crystal; symmetry; case; measured; method; remark; result
YCd2; P6/mmm, no. 191; +4.5% equibiaxial strain in (11-20); -; PBE; -; "lattice parameter a 5.067 angstrom; c-axis length 3.656 angstrom; mass density 6.649 g/cc; nearest-neighbor distance averaged over all atoms 3.016 angstrom; minimum first-shell distance around Y 3.356 angstrom; distance from Y to its farthest first-shell neighbor 3.656 angstrom"
WMo3S3Te5; Cm; +3.6% shear strain between [010] and [001]; -; SCAN; -; computed min. direct gap 0.847 eV
Ta2Nb3VN6; P3m1, no. 156; +1% [1-100] uniaxial strain; -; PBEsol; -; "E_strain 1.533 meV/atom; axial stress under uniaxial loading (tensile positive) 5.065 GPa"
BaCaSn2O6; Imm2, no. 44; -; -; PBEsol; doubtful; reciprocal of the direction-averaged inverse hole effective mass 2.165 mₑ
ScBN2; C2/m; -; -; LDA; -; near-Fermi-level density of states (DOS, window half-width ≈ 0.2 eV) 0.131 states/eV per atom
CaPbTi2O5S; Amm2, no. 38; -; -; PBE; -; "lattice parameter a 3.634 angstrom; b 8.673 angstrom; c-axis length 9.611 angstrom; mass density 4.989 g/cc; nearest-neighbor distance averaged over all atoms 2.030 angstrom; minimum first-shell distance around Ti 1.742 angstrom"
monoclinic indium tantalate; -; same cell size and shape as YTaO4; -; PBE; -; computed band gap Eg 3.1 eV
cubic lead hafnate; -; under 8 GPa; PbHfO3 (perovskite, Pbam) at ambient pressure: band gap = 3.4 eV (optical measurement); HSE06@PBE; -; computed band gap Eg 3.5 eV